{"formula": "monoclinic Sn3O4", "sg": "No. 14", "case": "+3% equibiaxial strain in (100), other strain components zero", "xc": "rev-vdW-DF2", "calculated direct band gap [eV]": 2.432}
{"formula": "triclinic C17H15NO4", "sg": "No. 1", "case": "-2% (001) biaxial strain", "xc": "r2SCAN+D3(BJ)", "calculated direct band gap [eV]": 2.710}
{"formula": "trigonal ordered Cs0.5K0.5Te0.5Se0.5", "sg": "No. 156", "xc": "HSE", "calculated direct band gap [eV]": 1.808, "orientationally averaged effective hole mass (harmonic average) [m0]": 1.859}
{"formula": "trigonal ordered Al0.75Ga0.25N", "sg": "No. 156", "experimental value": "Al0.75Ga0.25N (alloy, wurtzite, P63mc): band gap 5.25 eV (film, 300 K, deep-UV photoluminescence)", "xc": "HSE", "calculated direct band gap [eV]": 4.722}
{"formula": "monoclinic ScAg3As2O8", "sg": "No. 12", "case": "+2.4% equibiaxial strain in (100), other strain components zero", "xc": "HSE", "calculated direct band gap [eV]": 2.921, "strain energy per atom [meV atom⁻¹]": 7.662, "average in-plane stress (tensile positive) [GPa]": 3.899}
{"formula": "TiSnPtS6", "sg": "P-31c", "xc": "GLLB-SC", "calculated direct band gap [eV]": 1.568}
{"formula": "rhombohedral Cs2Rb2KCuSb2", "sg": "No. 166", "case": "+2% (10-10) biaxial strain", "xc": "vdW-DF-cx", "calculated direct band gap [eV]": 0.729}
{"formula": "triclinic C24H10F24N10Rh2", "sg": "No. 2", "xc": "HSE", "calculated direct band gap [eV]": 4.268}
{"formula": "orthorhombic ordered In0.6Al0.4P0.6Sb0.4", "sg": "No. 44", "case": "uniaxial strain ε = +1% along [100]", "xc": "GW (G₀W₀@HSE06)", "calculated direct band gap [eV]": 1.288}
{"formula": "orthorhombic LuSiNO2", "sg": "No. 74", "xc": "B1WC", "calculated direct band gap [eV]": 3.504, "median photon energy of the optical transitions [eV]": 10.53}
{"formula": "monoclinic ordered Mg0.5Hg0.5S", "sg": "No. 15", "xc": "DSH", "calculated direct band gap [eV]": 3.276}
{"formula": "orthorhombic CO", "sg": "No. 62", "case": "at p = 0.5 GPa", "xc": "rev-vdW-DF2", "calculated direct band gap [eV]": 5.212}